DFT results

MgSc2HfO6 (R3, no. 146); DFT-PBEsol; static relative permittivity 17.7
InAlWO6 (P-31c), +1% biaxial strain in the (0001) plane; DFT (r2SCAN); static relative permittivity 23.2
SiGeSe4O12 (P-1, no. 2); DFT (r2SCAN); static relative permittivity 7.2
LaIrH6 (R-3m), -1.2% biaxial strain in the (11-20) plane; DFT-PBEsol; static relative permittivity 26.2
BaSr2CaTe4 (Cmmm); DFT-PBEsol; static relative permittivity 12.2
MgZrIrGa (F-43m, no. 216); SG4 (remark: doubtful); static relative permittivity 35.4
KNa3H2O2Cl2 (Pm); DFT-PBEsol; static relative permittivity 8.3
Na5H4F (R-3m, no. 166); DFT-PBEsol; static relative permittivity 8.5
Ba2LaTaO6 (R-3, no. 148), (0001)-plane biaxial strain: -1%; DFT-PBEsol; static relative permittivity 66.4 [experimental value: unstrained Ba(La0.5Ta0.5)O3 (alloy): static permittivity 37 (ceramic, microwave)]
Tl3In2Cl2Br3 (Cm, no. 8); DFT-PBEsol; static relative permittivity 24.3
RbAuF4 (Immm, no. 71); r2SCAN+D3(BJ)-ATM; static relative permittivity 5.3
MgO (Fm-3m), +3% shear strain between [001] and [110]; DFT-PBEsol; static relative permittivity 10.4 [experimental value: unstrained MgO (periclase, Fm-3m): static permittivity 9.65 (at 1 MHz)]
AgAlTe2 (P-4m2, no. 115); DFT-PBEsol (remark: doubtful); static relative permittivity 11.2
MgTiTeO6 (P312, no. 149); r2SCAN+D3(BJ); static relative permittivity 15.8
NaAuBaTeSe (P2, no. 3), uniaxially strained by -1.6% along [010]; DFT-PBEsol; static relative permittivity 12.3
Na3H2At (I4/mmm, no. 139); DFT (r2SCAN); static relative permittivity 10.2
ZnAl2O4 spinel (Fd-3m), -2.25% uniaxial strain along [111], other dimensions held; DFT-PBEsol; static relative permittivity 8.6 [experimental value: unstrained ZnAl2O4 (spinel, Fd-3m): static permittivity 8.5 (ceramic, at microwave frequency)]
MgMoN2 (P63/mmc), +2% uniaxial strain along [0001]; AM05; static relative permittivity 15.5
PtPbF6 (R-3, no. 148); DFT (r2SCAN); static relative permittivity 9.1
KInMo2O8 (P-3m1, no. 164); DFT (r2SCAN); static relative permittivity 6.5
Sr4YSc7O16 (Pm), at 8 GPa; DFT-PBEsol; static relative permittivity 17.4
cubic AlN (F-43m, no. 216), uniaxially strained by -2% along [110]; DFT-PBEsol; static relative permittivity 8.5 [experimental value: AlN (F-43m): static permittivity 8.07 (film, from the ellipsometric dielectric function)]
titanite-type CaAlSiO4F; r2SCAN+D3(BJ)-ATM; static relative permittivity 9.0
Rb2ZnGeSe4 (I-42m, no. 121); DFT (r2SCAN); static relative permittivity 8.0